Q: What does PBEsol give for Li2 Nb1 O6 Ta1 [R3̄] ((0001) biaxial strain, ε = -0.8%)?
A: The directional harmonic mean hole mass ⟨1/mh*⟩⁻¹ is 1.664 m_0, the elastic strain energy is 1.269 meV/atom and the average in-plane stress (tensile positive) is -2.010 GPa.

Q: What does GFN1-xTB (tight binding) give for a 2D form of S1 Se1 W1 (+2.25% uniaxial strain along the shortest lattice vector, other dimensions fixed)?
A: The directional harmonic mean hole mass ⟨1/mh*⟩⁻¹ is 0.753 m_0, the elastic strain energy is 5.147 meV/atom and the 2D uniaxial stress σ (positive in tension) is 2.338 N/m.

Q: What does mBJ give for HfSn3O8 [C222] (on the lattice of HfTi3O8)?
A: The directional harmonic mean hole mass ⟨1/mh*⟩⁻¹ is 2.507 m_0.

Task: estimate the SCAN result for In1 N5 Sc2 Y2 [C2/m].
Answer: directional harmonic mean hole mass ⟨1/mh*⟩⁻¹ 0.581 m_0

Q: What does r2SCAN give for GeBi3SbS7 [P3m1] (remark: doubtful)?
A: The directional harmonic mean hole mass ⟨1/mh*⟩⁻¹ is 0.663 m_0.

Q: What does r2SCAN give for Mg5Sn2O7 [C2/m] (remark: doubtful)?
A: The directional harmonic mean hole mass ⟨1/mh*⟩⁻¹ is 1.028 m_0.

Task: estimate the PBE+D3(BJ) result for Al2 As1 Sb1 [Pmn2₁] (uniaxial [010] strain of -4.5%) (remark: doubtful).
Answer: directional harmonic mean hole mass ⟨1/mh*⟩⁻¹ 0.207 m_0

Task: estimate the vdW-DF-cx result for InAl3N4 [P-6m2].
Answer: directional harmonic mean hole mass ⟨1/mh*⟩⁻¹ 0.547 m_0

Q: What does LDA give for Cd1 Mg3 O4 [Pm]?
A: The directional harmonic mean hole mass ⟨1/mh*⟩⁻¹ is 1.070 m_0.

Q: What does TPSS give for K1 La1 O6 Ti2 [P4/mmm] (applied [100]–[001] shear of +1.2%) (remark: doubtful)?
A: The directional harmonic mean hole mass ⟨1/mh*⟩⁻¹ is 1.365 m_0.

Task: estimate the GFN1-xTB (tight binding) result for C7 Si6 Ti1 [R3m] ((0001) biaxial strain, ε∥ = +1.5%, ε⊥ = 0).
Answer: directional harmonic mean hole mass ⟨1/mh*⟩⁻¹ 1.422 m_0

Task: estimate the PBEsol result for cubic CsPbBr3 [Pm-3m].
Answer: directional harmonic mean hole mass ⟨1/mh*⟩⁻¹ 0.113 m_0
When CsPbBr3 (Pnma) is measured, the hole mass is 0.26 m_e (angle-resolved photoelectron spectroscopy).

Task: estimate the PBEsol result for HfSiO4 [F-43m] (+1% biaxial strain in the (111) plane) (remark: doubtful).
Answer: directional harmonic mean hole mass ⟨1/mh*⟩⁻¹ 1.808 m_0

Task: estimate the vdW-DF-cx result for Mo4 S1 Te7 [Cm].
Answer: directional harmonic mean hole mass ⟨1/mh*⟩⁻¹ 2.759 m_0

Q: What does LDA give for C4 Si3 Zr1 [P3m1]?
A: The directional harmonic mean hole mass ⟨1/mh*⟩⁻¹ is 0.448 m_0.

Q: What does vdW-DF give for O3 Pb1 Zr1 [Amm2] ((001) biaxial strain, ε = -3%)?
A: The directional harmonic mean hole mass ⟨1/mh*⟩⁻¹ is 0.617 m_0.

Q: What does r2SCAN give for a 2D form of Ga1 Te1 (+3% in-plane uniaxial strain perpendicular to the shortest lattice vector)?
A: The directional harmonic mean hole mass ⟨1/mh*⟩⁻¹ is 1.492 m_0, the elastic strain energy is 5.877 meV/atom and the 2D uniaxial stress σ (positive in tension) is 1.814 N/m.

Q: What does r2SCAN give for O2 Sn1 [P3₂21] (remark: doubtful)?
A: The directional harmonic mean hole mass ⟨1/mh*⟩⁻¹ is 6.589 m_0.

Q: What does PBE give for F6 K1 Na1 Zn2 [Fm3̄m] (+3% [001] uniaxial strain, lateral dimensions fixed) (remark: doubtful)?
A: The directional harmonic mean hole mass ⟨1/mh*⟩⁻¹ is 1.139 m_0.

Task: estimate the PBEsol result for Hg1 S3 Se1 Zn3 [P3m1] (uniaxial [11̄00] strain of +2%).
Answer: directional harmonic mean hole mass ⟨1/mh*⟩⁻¹ 0.317 m_0, elastic strain energy 1.698 meV/atom and uniaxial tensile stress (negative in compression) 1.425 GPa

Q: What does revTPSS give for Ga1 In3 S6 [R3] ((0001) biaxial strain, ε = +1.5%)?
A: The directional harmonic mean hole mass ⟨1/mh*⟩⁻¹ is 0.709 m_0, the elastic strain energy is 4.345 meV/atom and the average in-plane stress (tensile positive) is 2.298 GPa.

Task: estimate the PBEsol result for CaZnSeTe [R3m] (remark: doubtful).
Answer: directional harmonic mean hole mass ⟨1/mh*⟩⁻¹ 0.379 m_0

Task: estimate the r2SCAN+rVV10 result for B1 N7 Sc6 [C2/m].
Answer: directional harmonic mean hole mass ⟨1/mh*⟩⁻¹ 0.371 m_0

Q: What does LDA give for K1 Li1 O1 [I4/mmm] (remark: doubtful)?
A: The directional harmonic mean hole mass ⟨1/mh*⟩⁻¹ is 3.606 m_0.

Q: What does PBE+D3(BJ) give for InS [P63/mmc]?
A: The directional harmonic mean hole mass ⟨1/mh*⟩⁻¹ is 0.261 m_0, the VRH shear modulus G is 16.72 GPa, the VRH Young's modulus is 42.59 GPa, the elastic constant C11 is 75.15 GPa and the elastic constant C12 is 25.59 GPa.

Task: estimate the PBE result for rock-salt KH.
Answer: directional harmonic mean hole mass ⟨1/mh*⟩⁻¹ 1.249 m_0

Task: estimate the LDA result for C2 Si1 Zr1 [P3m1].
Answer: directional harmonic mean hole mass ⟨1/mh*⟩⁻¹ 0.516 m_0

Task: estimate the PBEsol+D3(BJ) result for CsCl-type CsI [Pm3̄m] (at 8 GPa).
Answer: directional harmonic mean hole mass ⟨1/mh*⟩⁻¹ 0.494 m_0

Q: What does SCAN give for Mg1 O6 Sn5 [P4mm]?
A: The directional harmonic mean hole mass ⟨1/mh*⟩⁻¹ is 1.312 m_0.

Q: What does PBEsol+D3(BJ) give for NaMg4LaAs4 [P2/m]?
A: The directional harmonic mean hole mass ⟨1/mh*⟩⁻¹ is 0.270 m_0.

Q: What does r2SCAN give for spinel Y₂CdS₄ [Fd3̄m] (at 0.5 GPa)?
A: The directional harmonic mean hole mass ⟨1/mh*⟩⁻¹ is 0.564 m_0.

Q: What does GLLB-SC give for Au1 Br1 I1 K1 [R3m] (at 1.5 GPa) (remark: doubtful)?
A: The directional harmonic mean hole mass ⟨1/mh*⟩⁻¹ is 0.246 m_0.